Calculated properties

Formula, Symmetry, Case, Theory, Volume [Å³/atom], measured
Cu2Al2Se3S, C2, -, B3LYP, 22, -
Ca8In3, P-1, -, r²SCAN, 33, -
Ba24Sr11YbO36, Pmm2, -, r²SCAN, 20, -
CdSiN2, Pna21, -, HSE06, 12, -
ZnNiAl4O8, R3m, -, r²SCAN, 9, -
La5Bi4Se, Immm, -, r2SCAN+rVV10, 35, -
NdAuIn, P-62m, -, GGA-PBEsol, 24, volume = 23.64 Å³/atom (diffraction)
ordered Rb1.5K0.5O, C2/m, -, r²SCAN, 25, -
Zn16Si16CSb31, C2, -, HSEsol, 26, -
AgCuCdSiTe4, I-4, -, r2SCAN+rVV10, 29, -
LiInSnO4, Imma, -, r2SCAN+rVV10, 13, -
CdAlBiTe, Pmn21, -, r²SCAN, 33, -
SrLa2Al2O7, Cmcm, -, r²SCAN, 12, -
ordered Hf0.5Ti0.5O2, P2/c, -, r2SCAN+U, 11, -
GeSiSe3, C2/m, -, HSE06, 28, -
quadruple perovskite CaCu3Mn4O12, Im-3, -, r²SCAN, 9, volume = 9.49 Å³/atom (diffraction)
Zr15N16, P-1, -, r²SCAN, 12, -
Ba3Ta2O7, I4/mmm, -, r2SCAN+rVV10, 15, -
Ga4GeSi3O14, P1, non-spin-polarized, r²SCAN, 11, -
Ta3Te2, P-3m1, -, r2SCAN+D4, 23, -
CsIrO4, I41/a, -, r²SCAN, 22, -
Sr2NdTaO6, P21/c, -, r²SCAN, 15, volume = 14.67 Å³/atom (diffraction)
RaSm2W4O16, C2/c, -, HSE06, 15, -
Ga35RuN36, Cm, -, r²SCAN, 11, -